AcNaFr$_2$Cl$_6$ (R$\bar{3}$) / HSE06 / volume: 36.1 Å³ per atom
Mn2MoO5 (C2/m) / r²SCAN+U / volume: 15.3 Å³ per atom
Pb2YF7 (Immm) / PBE / volume: 14.9 Å³ per atom
Al$_3$IrZr$_2$ (R$\bar{3}$m) / r2SCAN / volume: 17.0 Å³ per atom
Li2CrN2 (P42/nmc) / r2SCAN / volume: 9.4 Å³ per atom
Ti$_2$GaKO$_6$ (Amm2), no spin / r2SCAN / volume: 13.3 Å³ per atom
Zn$_4$IrCa$_5$ (P$\bar{1}$) / r2SCAN / volume: 25.2 Å³ per atom
Y$_2$SrTe$_4$ (R$\bar{3}$m) / PBE / volume: 37.3 Å³ per atom
W$_2$LuRbO$_8$ (I$\bar{4}$) / HSE06 / volume: 14.1 Å³ per atom
Ba4PbO5 (I4) / r²SCANh / volume: 20.5 Å³ per atom
GeSiTe$_3$ (C2/m) / vdW-DF3-opt2 / volume: 35.9 Å³ per atom
FeScO2(OH)2 (P21) / r2SCAN / volume: 8.9 Å³ per atom
Ca$_{12}$SbCl$_{27}$ (R$\bar{3}$) / r²SCAN+rVV10 / volume: 24.4 Å³ per atom
ScLaS$_3$ (Pnma) / r²SCANh / volume: 22.8 Å³ per atom
chalcostibite CuSbS2 (Pnma), no spin / PBE / volume: 21.3 Å³ per atom [observed: CuSbS2 (Pnma): volume = 20.69 Å³/atom (diffraction)]
Li3Mn(CN2)N (P4/nmm) / r²SCAN+rVV10 / volume: 10.8 Å³ per atom
CuGdBaTe$_3$ (Cmcm) / r²SCAN+rVV10 / volume: 31.2 Å³ per atom
Zr$_3$B$_2$S$_2$ (P$\bar{6}$m2) / r2SCAN / volume: 14.4 Å³ per atom
RbMnCl3 (Pm-3m) / r2SCAN / volume: 25.5 Å³ per atom
Mn5(AsF6)2F18 (P-1) / r²SCAN+U / volume: 12.1 Å³ per atom
PSI$_2$Br (Pnma) / r²SCAN+D4 / volume: 37.8 Å³ per atom
PtCoH$_2$ (R$\bar{3}$m) / r2SCAN / volume: 8.4 Å³ per atom
Gd2NH2 (P-3m1) / r2SCAN / volume: 13.3 Å³ per atom
BiGaV$_{14}$ (F23) / PBEsol / volume: 13.7 Å³ per atom
rocksalt AgF (Fm$\bar{3}$m) / PBE0 / volume: 15.6 Å³ per atom [observed: volume = 14.89 Å³/atom (diffraction)]
L21 ZnNi$_2$Ge / r2SCAN / volume: 11.8 Å³ per atom
Sr$_3$Cs$_2$Ge$_2$Si$_6$ (R$\bar{3}$m) / r2SCAN / volume: 37.5 Å³ per atom
Co$_4$F$_{11}$ (P1) / r²SCAN+U / volume: 13.1 Å³ per atom
Hf$_5$GeC$_4$ (P6$_3$/mmc) / PBE / volume: 14.0 Å³ per atom
Cr$_3$Ti$_2$ZrGe$_3$ (Amm2) / r2SCAN / volume: 15.8 Å³ per atom
As$_3$PTeS$_4$ (P2$_1$/m) / r²SCAN+D4 / volume: 27.3 Å³ per atom
AgLiO$_2$ (C2/m) / r2SCAN / volume: 10.8 Å³ per atom